{"compound": "hexagonal dinickel germanide", "space_group": "P-62m", "system": "aluminum dopant on a germanium site (Al_Ge) (site 1 of 2), 1 out of 9", "method": "DFT-LDA", "density of states within about 0.4 eV of the Fermi energy [states/eV per atom]": 0.602}
{"compound": "orthorhombic disilver trioxide", "space_group": "Fdd2", "system": "indium dopant on a silver site (In_Ag), 1 out of 12", "method": "BLYP", "substitution energy [eV]": -3.4}
{"compound": "Ca2Sb2O7", "space_group": "Imma", "method": "HSE06 hybrid DFT", "volume [Å3/atom]": 13, "measured": "Ca2Sb2O7 (Fd-3m): volume 12.27 Å³/atom (diffraction)"}
{"compound": "tetragonal WTi2Si2", "space_group": "P4/mbm", "method": "HSE06 hybrid DFT", "density of states within about 0.4 eV of the Fermi energy [states/eV per atom]": 0.323}
{"compound": "LaAuAgGe2", "space_group": "I-4m2", "system": "(100) surface, 6.5 Å film", "method": "r2SCAN+SOC", "density of states within about 0.2 eV of the Fermi energy [states/eV per atom]": 0.477}
{"compound": "metallic rhodium", "system": "film, in (0001) orientation,, roughly 13 Å in thickness, outermost Rh sites occupied by Ru", "method": "EV93", "WF [eV]": 4.5}
{"compound": "tetragonal yttrium oxytelluride", "space_group": "I4/mmm", "method": "HLE17", "theoretical maximum gap around the Fermi energy [eV]": 1.605, "theoretical occupied-unoccupied gap [eV]": 1.605}
{"compound": "SnGe2SiSe8", "space_group": "P2", "system": "Sb substituting for Se (next to 1 Si and 1 Sn), 1 in 16", "method": "HSE06 hybrid DFT", "substitution energy [eV]": 1.6}
{"compound": "orthorhombic ordered Cd0.375Zn0.625Te", "space_group": "Pmm2", "system": "chlorine dopant on a tellurium site (Cl_Te) (site 5 of 6), 1 out of 16", "method": "HSE06 hybrid DFT", "theoretical maximum gap around the Fermi energy [eV]": 1.542, "theoretical occupied-unoccupied gap [eV]": 0.000}
{"compound": "La4RhGa3", "space_group": "Pmm2", "system": "Sc substituting for La (next to 7 Ga), 1 in 16", "method": "r2SCAN meta-GGA", "a-axis lattice constant [Å]": 4.257, "b-axis lattice constant [Å]": 4.475, "c lattice constant [Å]": 11.00, "average distance from the dopant site to its 7 nearest neighbors [Å]": 3.068, "volumetric strain based on volume per atom [%]": -1.974}
{"compound": "trigonal Cu2CaBaSi2", "space_group": "P-3m1", "system": "bismuth dopant on a silicon site (Bi_Si), 1 out of 8", "method": "r2SCAN meta-GGA", "remark": "doubtful", "substitution energy [eV]": -0.5}
{"compound": "Rb2MnF4", "space_group": "C2/m", "system": "Bi substituting for Mn, 1 in 4", "method": "DFT (PBEsol)", "remark": "doubtful: it relaxed to a cell whose proportions differ from the given one's by over 8%", "net magnetic moment of the simulation cell (spin only) [Bohr magnetons]": 4, "maximum atom-resolved spin moment [Bohr magnetons]": 4.497}